DFT results

compound; symmetry; case; experiment; functional; remark; result
cubic TiRhCoCu; F4̄3m, #216; -; -; DFT (PBEsol); -; mean atomic volume 12.5 Å3/atom
hexagonal TiCoSi; P6̄2m, #189; ε_biax = -1.5% in the (101̄0) plane; -; r2SCAN meta-GGA; -; mean atomic volume 12.5 Å3/atom
tetragonal ZrTiPt₂Si₂; P4̄m2, #115; -; -; N12; without LO-TO splitting; highest Γ-point phonon frequency 351 cm⁻¹
monoclinic Ga₅Te₆; C2/m, #12; -; -; DFT-LDA; -; density of states within about 0.4 eV of the Fermi energy 0.322 states/eV per atom
tetragonal YCo₂Si₂; I4/mmm, #139; -; -; r2SCAN+rVV10; -; density of states within about 0.2 eV of the Fermi energy 0.467 states/eV per atom
orthorhombic RuPt₄NiAl₄; Amm2, #38; -; -; HSE12s; doubtful; mean atomic volume 14.6 Å3/atom
tetragonal Ba₄PBiSe; I4mm, #107; -; -; HSE06 hybrid DFT; -; "calculated Eg^dir 0.810 eV; hole effective mass (harmonic mean over directions) 0.626 m0"
GaAlAsSb; Pmc21; -; -; WC; -; mean atomic volume 25.8 Å3/atom
VCrMnGe; F-43m; -2.4% uniaxial strain along [110]; -; r2SCAN meta-GGA; doubtful; mean atomic volume 12.3 Å3/atom
ZnSb2SeSCl2; Cm; on the lattice of HgSb2SeSCl2; -; r2SCANh; -; "strong optical absorption onset E_onset at 10 μm⁻¹ 1.606 eV; optical reflectance for 589 nm light 34.47 %; refractive index at 589 nm 2.975; optical constant k at λ = 589 nm 1.535; refractive index at 193 nm 1.283; optical constant k at λ = 193 nm 2.272"
trigonal MgCd₂O₃; P3m1, #156; -; -; GW (G0W0 from HSE06); -; calculated energy band gap 1.36 eV
rhombohedral Ag₂ZrCl₆; R3̄, #148; -; -; HSE06+D3(BJ); -; calculated energy band gap 4.08 eV
triclinic C₁₄H₂₂CuN₄; P1̄, #2; under an applied pressure of 1 GPa; -; r2SCAN+D3(BJ); without LO-TO splitting; highest Γ-point phonon frequency 3534 cm⁻¹
tetragonal LaMnGe; P4/nmm, #129; uniaxially strained by +1% along [001]; unstrained LaMnGe (P4/nmm): ordered moment = 2.41 μB (for Mn, 280 K, neutron powder diffraction); HSE06 hybrid DFT; -; "density of states within about 0.2 eV of the Fermi energy 0.376 states/eV per atom; spin polarisation near the Fermi level -54.69 %; largest local spin magnetic moment μ_spin 3.982 μ_B"
A7 elemental phosphorus; R3̄m, #166; ε_biax = -2% in the (0001) plane; unstrained P (Cmce): volume = 19.03 Å³/atom (293 K, diffraction); r2SCAN+D3(BJ); -; mean atomic volume 15.1 Å3/atom
Sc3Sn2N4; R-3m; -; -; PET-OMAD-S (machine-learned potential); -; formation enthalpy -0.96 eV/atom
tetragonal CdHg₃Te₄; I4̄2m, #121; -; -; DFT (PBEsol); -; mean atomic volume 34.4 Å3/atom
orthorhombic WAu₃; Pmmn, #59; -; -; PET-OMat-S (machine-learned potential); -; mean atomic volume 17.3 Å3/atom
monoclinic K₄CuAgSbBi; Cm, #8; uniaxially strained by +1.5% along [001]; -; GW (G0W0 from r2SCAN); -; calculated energy band gap 1.73 eV
tetragonal Li₂MgSnS₄; I4̄, #82; -; -; PET-MAD-S 1.6 (machine-learned potential); -; formation enthalpy -1.25 eV/atom
monoclinic GeClBr; C2/m, #12; under an applied pressure of 2 GPa; -; GLLB-SC; -; conduction-band effective mass 0.49 m0
orthorhombic PtAg; Pmmn, #59; -; -; DFT-LDA; -; density of states within about 0.4 eV of the Fermi energy 0.488 states/eV per atom
rock-salt titanium(IV) carbide; Fm3̄m, #225; uniaxially strained by +1% along [110], zero transverse strain; -; DFT-LDA; -; calculated energy band gap 0.00 eV
CoNiV2Sb4; P312; -; -; GAM; -; magnetic moment per atom 0.68 μ_B/atom